Calculated properties

r2SCANh gives the silver indium gallium oxide Ag2InGaO4 (space group P-3m1) a calculated min. direct gap of 2.58 eV, a calculated SOC-corrected band gap of 1.62 eV, a ρ of 7.28 g/cc and a formation energy with respect to competing phases of 50 meV atom⁻¹.
HSE06+D3 gives Bi2S9Si3 (space group P6_3/m) a calculated min. direct gap of 2.77 eV, a calculated SOC-corrected band gap of 2.44 eV, a ρ of 3.79 g/cc and a formation energy with respect to competing phases of 152 meV atom⁻¹.
r2SCANh predicts that the potassium indium telluride KInTe2 (space group I4/mcm) has a calculated min. direct gap of 2.12 eV, a calculated SOC-corrected band gap of 1.73 eV, a ρ of 4.84 g/cc and a formation energy with respect to competing phases of -76 meV atom⁻¹.
HSE06 predicts that Ac4Pd2ThTe8 (space group I-4) has a calculated min. direct gap of 1.60 eV.
HSE06 predicts that the gallium hafnium selenide Ga2HfSe4 (space group R3m) has a calculated min. direct gap of 2.05 eV and a calculated SOC-corrected band gap of 1.07 eV.
HSE06 gives SeTeW (space group P-6m2) a calculated min. direct gap of 0.89 eV and a calculated SOC-corrected band gap of 0.57 eV.
r2SCAN+U predicts that the manganese gold aluminum oxide MnAuAlO4 (space group P2/c) has a calculated min. direct gap of 0.87 eV.
HSE06 predicts that Ge4Se3Te (space group R-3m) has a calculated min. direct gap of 0.60 eV and a calculated SOC-corrected band gap of 0.24 eV.
HSE06 predicts that LuN3O2P2 (space group P2_1/c) has a calculated min. direct gap of 5.24 eV.
HSE06 gives the strontium niobium selenide SrNb2Se4 (space group Pbcm) a calculated min. direct gap of 1.20 eV and a calculated SOC-corrected band gap of 1.05 eV.
HSE06 predicts that the lanthanum neptunium oxide La2NpO6 (space group Fddd) has a calculated min. direct gap of 2.50 eV.
HSE06 gives Cu3SeTe3V (space group R3m) a calculated min. direct gap of 1.46 eV and a calculated SOC-corrected band gap of 0.99 eV.
r2SCAN+U gives SrMn4(PO4)6 (space group C2) a calculated min. direct gap of 1.21 eV.
HSE06 predicts that AgAl2PSSe (space group C2) has a calculated min. direct gap of 2.78 eV and a ρ of 3.81 g/cc.
HSE06 gives the barium tantalum selenide BaTa2Se4 (space group Pbcn) a calculated min. direct gap of 0.94 eV and a calculated SOC-corrected band gap of 0.74 eV.
HSE06 predicts that V2O5·3H2O (space group C2) has a calculated min. direct gap of 1.69 eV.
HSE06 predicts that H6Si2C2O3 (space group C2) has a calculated min. direct gap of 7.18 eV.
r2SCAN gives the magnesium scandium rhenium nitride MgScReN4 (space group Imma) a calculated min. direct gap of 1.96 eV.
In the lab, GaTe (P63/mmc) shows a smallest direct gap of 1.45 eV (film, optical transmission). HSE06 predicts that h-GaTe has a calculated min. direct gap of 1.48 eV and a calculated SOC-corrected band gap of 0.78 eV.
HSE06 gives the sodium aluminum hafnium oxide NaAlHfO4 (space group Pnma) a calculated min. direct gap of 5.57 eV, a calculated SOC-corrected band gap of 5.57 eV, a ρ of 5.84 g/cc and a formation energy with respect to competing phases of 110 meV atom⁻¹.
HSE06 gives anti-Ruddlesden-Popper OSb2Sr4 (space group I4/mmm) a calculated min. direct gap of 1.69 eV.
HSE06 predicts that the thallium magnesium fluoride TlMgF3 (space group Fd-3m) has a calculated min. direct gap of 1.97 eV.
HSE06 gives B2CaO6Si (space group R-3) a calculated min. direct gap of 7.96 eV.
HSE06 predicts that AgKLi2O7P2 (space group C2/c) has a calculated min. direct gap of 5.20 eV.
HSE06 predicts that Cs2Rb6K6Si4Te3F24 (space group I4mm) has a calculated min. direct gap of 2.94 eV and a calculated SOC-corrected band gap of 2.70 eV.
HSE06 predicts that F6SSn4 (space group R3) has a calculated min. direct gap of 3.47 eV.
HSEsol predicts that AgGe2Na5Se7 (space group C2/c) has a calculated min. direct gap of 2.09 eV, a calculated SOC-corrected band gap of 2.08 eV, a ρ of 4.04 g/cc and a formation energy with respect to competing phases of -5 meV atom⁻¹.
HSE06 predicts that tetragonal PbTiO3 (space group P4mm) has a calculated min. direct gap of 3.56 eV.
HSE06 predicts that Al2Bi8CrO36Si9 (space group Pm) has a calculated min. direct gap of 2.84 eV.
In experiments on Li2ZrO3 (C2/c), the smallest direct gap is 5.5 eV (powder, UV-vis diffuse reflectance). HSE06 gives the lithium zirconium oxide Li2ZrO3 (space group Fddd) a calculated min. direct gap of 5.57 eV and a calculated SOC-corrected band gap of 5.56 eV.
HSE06 predicts that NaLiSnWN4 (space group I-4) has a calculated min. direct gap of 2.22 eV.
HSE06 predicts that AsMg9N3Sb2 (space group P-3m1) has a calculated min. direct gap of 1.78 eV.